Simulation summary

According to PBEsol, In substituting for Sb (8-fold site) in Ce3TiSb5 (P63/mcm) (1 in 20) has a ΔE_sub of 0.81 eV.

According to r2SCAN, the (010) surface of MgZn2S3 (Imm2) (17.4 Å film) has an E_vac − E_VBM of 6.71 eV.

According to revTPSS, the (100) θ-aluminum(III) oxide surface (slab thickness = 11.5 Å) (remark: doubtful: it includes the strain energy of another functional's geometry) has a specific surface energy of 0.72 J m-2. Measurements on Al2O3 (phase not stated) find a mean surface energy of 0.905 J/m² (face).

At the rVV10 level, a neutral S vacancy (site 7 of 7) in monoclinic Mo3 S7 Se1 Ti1 (Pm) (vs. pure elements, 24 atoms/cell) shows an energy of formation of 3.19 eV.

According to r2SCAN+SOC, cubic Br6 Rb2 Re1 (Fm3̄m) (remark: not the ground state) has a max. atomic spin moment m_s of 2.424 Bohr magnetons and a largest absolute orbital contribution to an atom's magnetic moment of 0.017 Bohr magnetons.

According to PET-OMat-S (machine-learned potential), tetragonal C1 In2 Ti4 (I4₁/amd) has a G_H of 59.82 GPa, a Hill Young's modulus E_H of 153.0 GPa, a c11 of 209.3 GPa, a c12 of 85.28 GPa, a c13 of 76.19 GPa and a c33 of 155.8 GPa.

At the PBEsol level, Sc6InN7 (I4/mmm) shows a calculated HOMO-LUMO energy gap ΔE_HL of 0.000 eV.

According to PBEsol, the (10-10) surface of Sc2Co3Al (P63/mmc) (13.0 Å film) has a work function of 3.49 eV.

At the r2SCAN level, the neutral H self-interstitial in trigonal Cs2 H6 Li1 Mn1 (P3̄) (simulation box of 30 atoms) shows a net spin magnetization integrated over the cell of 5 Bohr magnetons and a max. atomic spin moment m_s of 2.083 Bohr magnetons.

At the HSE06 level, the (0001) trigonal In3 Rh2 surface (P3̄m1) (slab thickness = 21.9 Å) shows a mean density of states in a window of roughly ±0.2 eV centred on E_F of 0.429 states/eV per atom.

At the r2SCAN level, the (001) surface of marrite (AgPbAsS₃) (slab thickness = 10.9 Å) shows a calculated energy gap of 1.91 eV.

According to PBEsol, the (010) surface of GeSiC (Cm) (8.3 Å film) has a mean density of states in a window of roughly ±0.2 eV centred on E_F of 0.231 states/eV per atom.

At the PBEsol level, As substituting for Nb in Nb (Im-3m) (3.12% As) shows a mean density of states in a window of roughly ±0.4 eV centred on E_F of 1.207 states/eV per atom.

According to PET-OMat-S (machine-learned potential), the (100) tetragonal C2 Ca1 Ru2 surface (I4/mmm) (slab thickness = 7.5 Å) has a specific surface energy of 1.23 J m-2.

At the PBEsol level, the (110) tetragonal Pt1 Ru2 Ti3 surface (P4/mmm) (slab thickness = 8.8 Å) shows a mean density of states in a window of roughly ±0.2 eV centred on E_F of 0.669 states/eV per atom.

According to HSE06, the (11-20) surface of BaInTeO6 (P312) (8.2 Å film) has a mean density of states in a window of roughly ±0.2 eV centred on E_F of 0.471 states/eV per atom.

According to r2SCAN+D3(BJ), Bi replacing S in monoclinic stannic sulfide (C2/m) (1 in every 24 substituted) has a calculated max. energy gap near E_F of 1.122 eV and a calculated HOMO-LUMO energy gap ΔE_HL of 1.122 eV. In experiments on undoped SnS2 (P-3m1), the band gap is 2.28 eV (single crystal, XPS and inverse photoemission).

According to HSE06, monoclinic Cd3 Se1 Te4 Zn2 (Cm) has a G_H of 18.17 GPa, a Hill Young's modulus E_H of 47.93 GPa, a mixing energy relative to Cd₃Zn₂Se₅ and Cd₃Zn₂Te₅ in the Cm structure of 12.98 meV/atom, a ν (Hill average) of 0.319, an isotropic aggregate V_P of 3.490 km s⁻¹ and a transverse sound velocity v_t of the polycrystalline aggregate of 1.800 km s⁻¹.

According to r2SCAN, MgCdTaPd9 (I4/mmm) has a formation enthalpy of -0.46 eV/atom.

According to r2SCAN+D3(BJ), the neutral H interstitial in monoclinic Na2 O4 Rb2 Th1 (C2/m) (vs. pure elements, 27 atoms/cell) has an energy of formation of 1.00 eV.

At the PBEsol level, a neutral Ti-on-W antisite in Ti2W (P-3m1) (27-atom cell, Ti-rich) shows an energy of formation of 0.29 eV.

According to HSE06+D3(BJ), a sheet of Bi5SbS2Te7 (Cm) (1 layer) has an electron affinity (EA) of 4.38 eV.

According to PBEsol, the neutral Ga self-interstitial in monoclinic As4 Ga6 N1 Sb1 (Cm) (simulation box of 36 atoms) has a mean density of states in a window of roughly ±0.4 eV centred on E_F of 0.148 states/eV per atom.

According to r2SCAN, a neutral Zr vacancy (site 3 of 3) in tetragonal C2 N4 Nb3 Zr3 (P4mm) (vs. pure elements, 48 atoms/cell) has an energy of formation of 3.41 eV.

According to LDA, As substituting for Se (site 3 of 3) in MgCd3Se3Te (P3m1) (1 in 12) (remark: doubtful: it includes the strain energy of another functional's geometry) has a ΔE_sub of 1.72 eV.

At the HSE06 level, Ge substituting for Pb (site 4 of 4) in Pb4Sn2SeTe5 (P3m1) (1 in 12) shows a calculated max. energy gap near E_F of 0.892 eV and a calculated HOMO-LUMO energy gap ΔE_HL of 0.892 eV.

At the r2SCAN+D3(BJ)-ATM level, the (110) tetragonal Mg1 Pd2 Sc3 surface (P4/mmm) (slab thickness = 9.5 Å) shows a mean density of states in a window of roughly ±0.2 eV centred on E_F of 0.869 states/eV per atom.

According to PBEsol, monoclinic As2 Sc3 Te1 (C2/m) has a mean density of states in a window of roughly ±0.4 eV centred on E_F of 0.351 states/eV per atom, a G_H of 53.60 GPa, a Hill Young's modulus E_H of 132.6 GPa, a ν (Hill average) of 0.237, an isotropic aggregate V_P of 5.392 km s⁻¹ and a transverse sound velocity v_t of the polycrystalline aggregate of 3.165 km s⁻¹.

At the AM05 level, the (11-20) surface of LaZnSi (P-6m2) (16.7 Å film) shows a calculated energy gap of 0.00 eV.

At the HSE06 level, the (100) orthorhombic Ba1 In5 Ir2 surface (Immm) (slab thickness = 8.7 Å) shows a work function of 3.94 eV.

At the r2SCAN+D3(BJ) level, a nanosheet of rhombohedral Ga1 In1 S1 Te1 (R3m) (layer count 3) (remark: doubtful) shows an electron affinity (EA) of 5.43 eV.

At the HSE06 level, the (110) surface of MnFeAl2 (Cmcm) (8.1 Å film) (remark: doubtful: it includes the strain energy of another functional's geometry) shows a specific surface energy of 1.16 J m-2.